Simulation summary

dicopper tin trisulfide (Cc), (010) facet, thickness t = 17.5 Å / r²SCAN / ionization potential: 5.0 eV [experiment: Cu2SnS3 (Cc): ionisation energy = 5.18 eV (powder, photoemission yield spectroscopy)]
ordered Cd0.5Zn0.5Se0.75Te0.25 (Cm), (010) facet, thickness t = 8.4 Å / PBE0@PBE / ionization potential: 6.5 eV
rock-salt PbTe (Fm-3m), (001) surface, 16.4 Å film / HSE / ionization potential: 4.9 eV [experiment: PbTe (Fm-3m): ionisation energy = 5 eV (photoemission threshold)]
Ga2SeS (P3m1), sheet, 2 layers / r2SCAN+D4 / ionization potential: 5.9 eV
ordered Ga0.8Al0.2P (Imm2), (010) facet, thickness t = 9.7 Å / LDA / ionization potential: 5.6 eV
Zn3S2Se (P3m1), (11-20) facet, thickness t = 7.7 Å / GGA-PBEsol / ionization potential: 5.9 eV
tin(IV) oxide (P3221), (0001) facet, thickness t = 8.5 Å / GGA-PBE / ionization potential: 7.5 eV [experiment: SnO2 (rutile, P42/mnm): ionisation energy = 8.5 eV]
rocksalt barium monotelluride (Fm-3m), (110) facet, thickness t = 19.7 Å / GGA-PBEsol / ionization potential: 4.0 eV [experiment: BaTe (cubic, Fm-3m): ionisation energy = 4.8 eV (298 K, photoelectric threshold)]
InGa2As3 (Imm2), (010) facet, thickness t = 6.2 Å / r²SCAN / ionization potential: 5.2 eV
GeSb2Se4 (R3m), free-standing 2D crystal, thickness 1 layer / HSE (remark: doubtful) / ionization potential: 5.0 eV
wurtzite GaN (P63mc), (10-10) surface, 5.5 Å film / GGA-PBE / ionization potential: 5.6 eV [experiment: GaN (P63mc): ionisation energy = 7.5 eV (p-type; sum of electron affinity and band gap)]
ordered Cd0.5Zn0.5Se (R3m), (11-20) facet, thickness t = 4.2 Å / HSE06@PBE / ionization potential: 6.5 eV
CuPt-ordered GaAs0.5Sb0.5 (R3m), (11-20) facet, thickness t = 4.2 Å / GGA-PBEsol / ionization potential: 5.0 eV
ordered Ge0.75Si0.25 (P3m1), (11-20) facet, film thickness: 5.9 Å, termination: H / MS2 / ionization potential: 5.3 eV
ordered Sc0.6In0.2Al0.2N (I4mm), (110) facet, thickness t = 4.4 Å / LDA / ionization potential: 4.1 eV
indium(II) selenide (R3m), free-standing 2D crystal, 3-layer stack / PBE+D3(BJ) / ionization potential: 5.5 eV
quartz (silicon(IV) oxide) (P3221), (0001) facet, thickness t = 7.3 Å / PW91 / ionization potential: 8.5 eV [experiment: SiO2 (amorphous): ionisation energy = 9.4 eV]
α-germanium, (001) facet, film thickness: 17.1 Å, termination: H / GGA-PBE / ionization potential: 4.5 eV
Ga2AlPAs2 (Imm2), (010) facet, thickness t = 5.9 Å / GGA-PBEsol / ionization potential: 5.4 eV
zirconium(IV) oxide (Pca21), (100) facet, thickness t = 7.9 Å / GGA-PBE / ionization potential: 7.3 eV
SnSSe (C2/m), free-standing 2D crystal, thickness 1 layer / HSE / ionization potential: 6.7 eV
Li2CoTiO4 (C2/m), (010) facet, thickness t = 5.9 Å / HSE / ionization potential: 6.3 eV
ordered InGa0.5Al0.5Se3 (Cm), free-standing 2D crystal, 2-layer stack / LDA (remark: doubtful) / ionization potential: 5.5 eV
Al5InTe3Se3, free-standing 2D crystal / LDA (remark: doubtful) / ionization potential: 5.9 eV